1. Cd$_2$OS (110) surface (I$\bar{4}$2d, No. 122), 7.7-Å-thick slab: PBEsol calculated min. direct gap 1.071 eV
2. At (Cmce, No. 64), isolated sheet, 2-layer slab: HSE12s calculated min. direct gap 1.628 eV
3. Cd4Se3Te (R3m): HISS calculated min. direct gap 1.209 eV
4. In$_4$GaP$_2$As$_3$ (100) surface (C2, No. 5), 18.7-Å-thick slab: HISS calculated min. direct gap 1.720 eV
5. Ag2GeTe3 (Cc), (010) surface, 20.0 Å film: HSEsol+SOC calculated min. direct gap 0.543 eV
6. Hf$_2$SnSSe$_5$ (Cm, No. 8), isolated sheet, 2-layer slab: LDA (remark: doubtful: the gap is so narrow that the bands may be crossed or inverted) calculated min. direct gap 0.550 eV
7. MgCdTe$_2$ (11$\bar{2}$0) surface (R3m, No. 160), 4.6-Å-thick slab: HSE12 calculated min. direct gap 3.415 eV
8. YBiO4 (P2/c): HISS calculated min. direct gap 2.985 eV, hole effective mass (harmonic mean over directions) 2.527 mₑ
9. Ba$_2$ThAg$_2$Se$_5$ (010) surface (C2/m, No. 12), 8.7-Å-thick slab: MS1 calculated min. direct gap 1.731 eV
10. GeP (R$\bar{3}$m, No. 166), isolated sheet, 3-layer slab: optB86b-vdW calculated min. direct gap 1.269 eV [experiment: bulk GeP (C2/m): band gap 0.9 eV]
11. BaCuBi (I41md), (110) surface, 8.3 Å film: r2SCAN+SOC calculated min. direct gap 0.443 eV
12. Sc$_2$CF$_2$ (R$\bar{3}$m, No. 166), isolated sheet, 1L: HSE06+D3 calculated min. direct gap 2.426 eV
13. Ba$_2$InO$_3$Cl (100) surface (P4/nmm, No. 129), 8.4-Å-thick slab: r²SCAN calculated min. direct gap 2.301 eV
14. Pb5Se2Te3 (I4/mmm): HSE06 calculated min. direct gap 0.884 eV
15. In$_3$GaAs$_4$ (P3m1, No. 156): HSE06 calculated min. direct gap 0.345 eV [experiment: In0.75Ga0.25As (alloy, F-43m): band gap 0.57 eV (12 K, band-to-band photoluminescence peak)]
16. UN$_2$ (111) surface (Fm$\bar{3}$m, No. 225), 9.0-Å-thick slab: HSE06 calculated min. direct gap 1.838 eV
17. Hg2Zn3Se5 (Imm2), (100) surface, 6.2 Å film: HSE06 calculated min. direct gap 2.169 eV
18. scheelite-type ScVO$_4$ (001) surface, 5.3-Å-thick slab: HSE06 calculated min. direct gap 4.725 eV [experiment: bulk ScVO4 (I41/amd): optical gap 3.49 eV (77 K, lowest band of the luminescence excitation spectrum)]
19. Na3Ba3AsSb2 (P-62m), (10-10) surface, 14.4 Å film: PBEsol calculated min. direct gap 0.514 eV
20. LaInO3 (P21/m), (010) surface, 6.1 Å film: HISS+SOC calculated min. direct gap 4.638 eV
21. CaCO$_3$ (001) surface (P$\bar{1}$, No. 2), 12.5-Å-thick slab: r2SCAN+rVV10 calculated min. direct gap 5.326 eV
22. KClF$_6$ (11$\bar{2}$0) surface (R$\bar{3}$, No. 148), 3.7-Å-thick slab: r²SCAN calculated min. direct gap 3.111 eV
23. Sr$_2$Pb (001) surface (Pnma, No. 62), 10.1-Å-thick slab: HISS calculated min. direct gap 0.314 eV
24. CuHfNS (R-3m), (11-20) surface, 7.2 Å film: HSE12 calculated min. direct gap 2.315 eV
25. AuCoS$_2$ (R$\bar{3}$m, No. 166): PBEsol+SOC (remark: doubtful: the gap is so narrow that the bands may be crossed or inverted) calculated min. direct gap 0.806 eV
26. GaAlSb$_2$ (110) surface (I$\bar{4}$2d, No. 122), 17.4-Å-thick slab: r2SCAN+D4 calculated min. direct gap 1.174 eV
27. Hf$_2$ZrTiSe$_8$ (C2/m, No. 12), isolated sheet, 3-layer slab: HSE12s calculated min. direct gap 0.793 eV
28. BaCaCdPAs (100) surface (Cmc2$_1$, No. 36), 8.7-Å-thick slab: HSE06 calculated min. direct gap 1.337 eV
29. 2H-WTe$_2$, isolated sheet, 4-layer slab: PBE0@PBE calculated min. direct gap 2.114 eV
30. Pb$_3$Se$_2$Te (110) surface (P2/m, No. 10), 11.4-Å-thick slab: LDA calculated min. direct gap 0.480 eV
31. KInO$_2$ (11$\bar{2}$0) surface (P6$_3$/mmc, No. 194), 5.0-Å-thick slab: HISS calculated min. direct gap 3.934 eV
32. PbSnTe$_2$ (11$\bar{2}$0) surface (R$\bar{3}$m, No. 166), 4.5-Å-thick slab: LDA calculated min. direct gap 0.945 eV